With r2SCAN, we obtain for C2CoTi (P4/nmm, no. 129) a volume of 9.2 Å³ per atom.

Calculations on Mg2N3P (Cmc2_1, no. 36) (+1.2% uniaxial strain along [010]) with HSE06 yield a longest distance from P to its first shell of neighbours of 1.682 Å and a mean transverse strain of -0.393 %.

In the lab, NaTiS2 (R-3m) at ambient pressure shows a volume of 17.87 Å³/atom (diffraction). With AM05, we obtain for sodium titanium disulfide (P-3m1, no. 164) (at 15 GPa) a volume of 15.2 Å³ per atom.

Calculations on C6CrNb2Ta3 (P3m1, no. 156) (-4.5% uniaxial strain along [1-100]) with PBEsol yield a lattice constant a of 3.030 Å, a lattice constant c of 15.22 Å, a density of 11.40 g/cm³, a mean distance to the nearest neighbour of 2.143 Å, a shortest distance from C to its first shell of neighbours of 2.052 Å and a longest distance from C to its first shell of neighbours of 2.231 Å.

Calculations on GeMn2Ni4Si (P4/mmm, no. 123) with SevenNet-0 (machine-learned potential) yield a formation energy of -0.33 eV per atom.

With LDA, we obtain for Al4ZrHfO10 (Amm2) (remark: doubtful) an electron effective mass of 1.60 electron masses.

Calculations on NbWS5 (P21/m) with rev-vdW-DF2 yield a formation energy of -0.92 eV per atom.

With PBEsol, we obtain for La3Pd2Pt7 (R-3m, no. 166) a formation energy of -0.91 eV per atom.

With PBEsol, we obtain for KNp2Se6 (Immm, no. 71) (remark: doubtful: the average over energy may be far from the value at the Fermi level itself, and can even change the other way) a density of states within about 0.2 eV of the Fermi level of 1.622 states/eV per atom.

With vdW-DF-C09, we obtain for CBr3F3Si (C2/m) (on the lattice of CCl3F3Si) a hole mass (harmonic mean over directions) of 1.614 m_e.

Calculations on InLa4Pd5 (P4/mmm, no. 123) with BLYP yield a density of states within about 0.2 eV of the Fermi level of 0.798 states/eV per atom.

Calculations on Lu3Ni2Pd (P4/mmm, no. 123) (on the lattice of Sc3PdNi2) with r2SCAN yield a bulk modulus of 167 GPa.

Calculations on Ni4ScZn (F-43m, no. 216) (+0.75% biaxial strain in the (001) plane) with r2SCAN yield a density of 7.611 g/cm³, a mean distance to the nearest neighbour of 2.483 Å, a shortest distance from Zn to its first shell of neighbours of 2.755 Å, a longest distance from Zn to its first shell of neighbours of 2.903 Å and a strain normal to the (001) plane of -0.740 %.

With PBEsol, we obtain for Sn2PbCdSe4 (Cmmm) (remark: without LO-TO splitting) a highest zone-center phonon of 147 cm⁻¹.

With AM05, we obtain for AgCd2AlTe4 (I-42m) an electron effective mass of 0.09 electron masses.

Calculations on AlGa7Se5Te3 (P3m1, no. 156) with r²SCAN+D3(BJ) yield a formation energy of -0.57 eV per atom.